First-principles data

With PET-MAD-S 1.6+D3(BJ) (machine-learned potential), we obtain for InAl2P3 (I-4m2) a lowest q = 0 optical phonon frequency ν$_{opt}$ (minus sign if imaginary) of 87.84 cm⁻¹.
With PET-OMat-S (machine-learned potential), we obtain for In3GaAl2N6 (P3m1) a lowest q = 0 optical phonon frequency ν$_{opt}$ (minus sign if imaginary) of 56.45 cm⁻¹.
With GGA-PBE, we obtain for tetragonal PbTiO$_{3}$ (P4mm, No. 99) a lowest q = 0 optical phonon frequency ν$_{opt}$ (minus sign if imaginary) of 94.91 cm⁻¹, an average high-frequency dielectric constant of 6.148, a long-wavelength index of refraction (isotropic average) of 2.480 and a double refraction (n$_{e}$ − n$_{o}$) of -0.065. As measured, it has an electronic permittivity of 7 (300 K) and a refractive index of 2.668 (ceramic, at 633 nm, 300 K, ellipsometry).
Calculations on delta-WN (P-6m2, No. 187) (ε = +1% along [1-100], all other strain components zero) with PET-OMat-S (machine-learned potential) yield a lowest q = 0 optical phonon frequency ν$_{opt}$ (minus sign if imaginary) of 309.0 cm⁻¹.
With GGA-PBEsol, we obtain for InGaNAs (P3m1) a lowest q = 0 optical phonon frequency ν$_{opt}$ (minus sign if imaginary) of 67.47 cm⁻¹.
With GGA-PBEsol, we obtain for WC-type NbN (P-6m2, No. 187) (under biaxial strain of +0.75% in the (0001) plane) a lowest q = 0 optical phonon frequency ν$_{opt}$ (minus sign if imaginary) of 515.5 cm⁻¹.
Calculations on 4H-Ge (under biaxial strain of +1.2% in the (0001) plane) with Tersoff (force field) yield a lowest q = 0 optical phonon frequency ν$_{opt}$ (minus sign if imaginary) of 73.63 cm⁻¹.
With MACE-MPA-0 (machine-learned potential), we obtain for a two-dimensional crystal of ZnSiTe$_{3}$ a lowest q = 0 optical phonon frequency ν$_{opt}$ (minus sign if imaginary) of -34.15 cm⁻¹.
With MACE-MPA-0 (machine-learned potential), we obtain for AuMnSb (P4/nmm, No. 129) a lowest q = 0 optical phonon frequency ν$_{opt}$ (minus sign if imaginary) of 31.78 cm⁻¹.
With GGA-PBE, we obtain for In$_{3}$Al$_{2}$BN$_{6}$ (P31m, No. 157) a lowest q = 0 optical phonon frequency ν$_{opt}$ (minus sign if imaginary) of 136.8 cm⁻¹.
Calculations on Mn$_{2}$Pd$_{3}$Ni$_{3}$ (P-4m2, No. 115) with MACE-MPA-0 (machine-learned potential) yield a lowest q = 0 optical phonon frequency ν$_{opt}$ (minus sign if imaginary) of 103.1 cm⁻¹.
With SevenNet-0 (machine-learned potential), we obtain for Ti3WSi8 (Amm2) a lowest q = 0 optical phonon frequency ν$_{opt}$ (minus sign if imaginary) of 20.68 cm⁻¹.
With PET-MAD-S 1.6 (machine-learned potential), we obtain for SrZrN$_{2}$ (R-3m, No. 166) (under biaxial strain of -2.4% in the (0001) plane) a lowest q = 0 optical phonon frequency ν$_{opt}$ (minus sign if imaginary) of 117.4 cm⁻¹.
Calculations on ZrSi4C5 (R3m) with PET-OMat-S (machine-learned potential) yield a lowest q = 0 optical phonon frequency ν$_{opt}$ (minus sign if imaginary) of 52.19 cm⁻¹.
With SevenNet-l3i5 (machine-learned potential), we obtain for InAgO (P4/mmm) a lowest q = 0 optical phonon frequency ν$_{opt}$ (minus sign if imaginary) of -175.7 cm⁻¹.
With MACE-MPA-0 (machine-learned potential), we obtain for AuAgSb$_{3}$ (C2, No. 5) a lowest q = 0 optical phonon frequency ν$_{opt}$ (minus sign if imaginary) of 25.52 cm⁻¹.